crystal & symmetry & system & experimental value & method & remark & result \\
\hline
orthorhombic Cd2Sn2S3Te & #47 & pressure: 4 GPa & - & RPBE & - & electronic DOS in a window of about ±0.2 eV centered on the Fermi energy 0.195 states/eV per atom \\
orthorhombic Nd2NiO4 & #69 & - & Nd2NiO4 (P42/ncm): ordered moment 3.2 μB (for Nd, at 1.5 K, by neutron diffraction, on a polycrystal) & r²SCAN & - & max. atomic spin moment m_s 2.896 μB \\
CoAgCu4 & R-3m & - & - & WC & - & electronic DOS in a window of about ±0.2 eV centered on the Fermi energy 0.925 states/eV per atom; spin polarization around the Fermi energy -62.82 %; max. atomic spin moment m_s 1.461 μB \\
Sn3ReS6Se2 & P3m1 & - & - & revTPSS & doubtful: it includes the strain energy of another functional's geometry & formation energy -0.13 eV atom⁻¹ \\
orthorhombic TiSi2O6 & #21 & at the lattice parameters of SnSi2O6 & - & HSE06 & - & calculated E_g (direct) 5.855 eV \\
tetragonal HfSn3O8 & #111 & pressure: 2 GPa & - & revPBE & - & effective mass of electrons 0.23 mₑ \\
diopside (CaMgSi2O6) & #15 & - & volume 10.96 Å³/atom (297 K, diffraction) & rigid-ion Morse (force field) & - & cell volume per atom 11.3 A^3/atom \\
trigonal ScInAlN3 & #156 & uniaxial [11-20] strain of -0.75% & - & PBEsol & - & m_h* (harmonic average over directions) 0.667 mₑ; strain-induced change in total energy 0.638 meV/atom; axial stress under uniaxial loading (tensile positive) -2.533 GPa \\
monoclinic Hf2ZrTiN4 & #10 & - & - & PET-OMat-S (machine-learned potential) & - & formation energy -1.79 eV atom⁻¹ \\
tetragonal ZnCdSe2 & #99 & at the lattice parameters of SnCdSe2 & unstrained ZnCdSe2 (alloy, F-43m): band gap 2.1 eV (experimental value quoted from Adachi's 2009 compilation) & rev-vdW-DF2 & - & calculated energy band gap 0.00 eV \\
rhombohedral WTiCSi & #160 & - & - & r²SCAN & - & formation energy -0.35 eV atom⁻¹ \\
tetragonal Sr2TiMnO6 & #123 & ordered, space group P4/mmm, 33% unlike pairs & - & LDA & doubtful & electronic DOS in a window of about ±0.4 eV centered on the Fermi energy 0.139 states/eV per atom; spin polarization around the Fermi energy 72.37 % \\